Simulation summary

Co2Sn3S3 (R-3, rhombohedral); HSE06; calculated bandgap energy: 0.98 eV
tetragonal potassium hexafluoroantimonate (P4_2/mcm, tetragonal); HSE06; calculated bandgap energy: 7.72 eV
Ag6(TeO6)(O2) (R-3, rhombohedral); r2SCAN; calculated bandgap energy: 0.10 eV
Cu3TiCl2F6 (C2/m, monoclinic); HSE06; calculated bandgap energy: 0.11 eV
CrP5O15 (P2_1/m, monoclinic); HSE06; calculated bandgap energy: 1.51 eV
magnesium hydride (MgH2) (Pbca, orthorhombic); HSE06; calculated bandgap energy: 2.95 eV
CoPuF6 (R-3, rhombohedral); r2SCAN+U; calculated bandgap energy: 1.29 eV
Sr2Zn(SeO3)3 (P-1, triclinic); HSE06; calculated bandgap energy: 5.44 eV
Sr2MnHfS5 (Cmc21); r2SCAN; calculated bandgap energy: 1.24 eV
KNpO2(NO3)3 (C2/c, monoclinic); HSE06; calculated bandgap energy: 3.61 eV
ZrOsP (Pnma, orthorhombic); r2SCAN; calculated bandgap energy: 0.00 eV [experiment: ZrOsP (P-62m): band gap 0 eV (a metal, no gap)]
Li2VF6 (P4_2/mnm, tetragonal); HSE06; calculated bandgap energy: 3.45 eV
dinickel silicide (Ni2Si) (Cmcm, orthorhombic); HSE06; calculated bandgap energy: 0.00 eV [experiment: Ni2Si (Pnma): band gap 0 eV (metallic, no gap)]
Ho5Au2Bi (I4/mcm, tetragonal); r2SCAN (remark: 4f levels left out); calculated bandgap energy: 0.00 eV
CaEuV2O6 (Pmn21); HSE06; calculated bandgap energy: 0.00 eV
NiRhVS4 (Imma, orthorhombic); HSE06; calculated bandgap energy: 0.67 eV
AgRuVO6 (C2/c, monoclinic); HSE06; calculated bandgap energy: 1.04 eV
Sr2PdScO6 (P2_1/c, monoclinic); HSE06; calculated bandgap energy: 0.44 eV
BeGaAlSe4 (I-4); HSE06; calculated bandgap energy: 2.80 eV
KHgAlF6 (P-31c, trigonal); r2SCAN; calculated bandgap energy: 3.85 eV
Ra2MnPuO6 (Fmmm, orthorhombic); HSE06; calculated bandgap energy: 2.81 eV
elpasolite Cs2LiUCl6; HSE06; calculated bandgap energy: 3.14 eV
MnTi2S4 (C2/m, monoclinic); HSE06; calculated bandgap energy: 0.71 eV
MnTaTe4 (P2/m, monoclinic); r2SCAN+rVV10; calculated bandgap energy: 0.00 eV